DFT results

Crystal	Symmetry	Case	Theory	Remark	Result	measured
BMg3N3	P4/mmm	-	MACE-MPA-0 (machine-learned potential)	without LO-TO splitting	highest phonon wavenumber at q = 0 (without LO–TO splitting) 1762 1/cm	-
Mo2TiV	F-43m	-	HSE12s	-	cell volume per atom 14.8 Å³ per atom	-
ZnHgSnGeP4	I-4	-	CAM-B3LYP+SOC	-	cell volume per atom 22.6 Å³ per atom	-
AlAsGa6Sb6	Imm2	-	HISS	-	theoretical band gap E_g 1.34 eV	-
AuO	P42/mmc	-	DFT (r2SCAN)	-	density of states N(E) averaged over approximately E_F ± 0.2 eV 0.348 states/eV per atom; average Fermi velocity 4.394 10⁵ m/s	-
CMoNNb	P-6m2	-	PET-OMat-S (machine-learned potential)	-	ΔH_f -0.39 eV per atom	-
wurtzite-derived MoN4Zn3	-	-3% biaxial strain parallel to (001)	vdW-DF-cx	-	theoretical smallest direct gap 2.340 eV	-
KMg3ZnPAs2	Pmm2	-	vdW-DF3-opt1	-	ΔH_f -0.60 eV per atom	-
CdSb2	I4122	under biaxial strain of +1.5% in the (110) plane, other dimensions fixed	hybrid DFT (HSE06)	-	theoretical smallest direct gap 0.669 eV	-
TaWS2Se2	P3m1	+3% biaxial strain in the (0001) plane, other dimensions held	rVV10	without LO-TO splitting	highest phonon wavenumber at q = 0 (without LO–TO splitting) 367 1/cm	-
PtCu2	P-62m	on the lattice of NiCu2	DFT-LDA	-	density of states N(E) averaged over approximately E_F ± 0.2 eV 0.454 states/eV per atom	-
Cu4SnSb10	R3m	-	DFT (r2SCAN)	-	cell volume per atom 31.9 Å³ per atom	-
HfPtS6Zr	P3m1	-	rVV10	-	single-crystal elastic constant C13 15.30 GPa; single-crystal elastic constant C33 41.69 GPa; single-crystal elastic constant C44 12.93 GPa; Poisson's ratio (Hill) 0.236	-
CsInRbTe2Tl	Pm	-	DFT (r2SCAN)	-	ΔH_f -0.76 eV per atom	-
Ge2O6Ti	P-31m	-	DFT (r2SCAN)	without LO-TO splitting	highest phonon wavenumber at q = 0 (without LO–TO splitting) 769 1/cm	-
PdAuNiSn2	P3m1	-	hybrid DFT (HSE06)	-	cell volume per atom 18.2 Å³ per atom	-
VCr2	I4/mmm	-	revTPSS	-	density of states N(E) averaged over approximately E_F ± 0.2 eV 0.495 states/eV per atom; average Fermi velocity 5.563 10⁵ m/s	-
As3CsMg4	P4/mmm	-	MACE-MPA-0 (machine-learned potential)	-	single-crystal elastic constant C44 8.32 GPa; Poisson's ratio (Hill) 0.236; longitudinal wave velocity of the polycrystalline aggregate 3.563 km s⁻¹; isotropic aggregate V_S 2.095 km s⁻¹; θ_D^el 228.5 K	-
Ba2O6RhTa	Fm-3m	-	hybrid DFT (HSE06)	-	Poisson's ratio (Hill) 0.255; longitudinal wave velocity of the polycrystalline aggregate 6.261 km s⁻¹; isotropic aggregate V_S 3.591 km s⁻¹; θ_D^el 503.1 K	-
HfN2STi	I4mm	-	DFT (r2SCAN)	doubtful	effective mass of electrons 0.35 m0	-
InP	-	+1% biaxial strain parallel to (110)	GFN1-xTB (tight binding)	-	cell volume per atom 27.0 Å³ per atom	unstrained InP (F-43m): volume 25.41 Å³/atom (diffraction)
La6P4SSe	C2/m	-	DFT (PBEsol)	-	cell volume per atom 26.5 Å³ per atom	-
BaCaBiTaO6	Cm	on the lattice of BaSrBiTaO6	DFT (PBEsol)	-	theoretical smallest direct gap 2.821 eV	-
As4BeCdSi2	I-4	under uniaxial strain of -0.75% in the [001] direction	DFT (r2SCAN)	-	cell volume per atom 21.3 Å³ per atom	-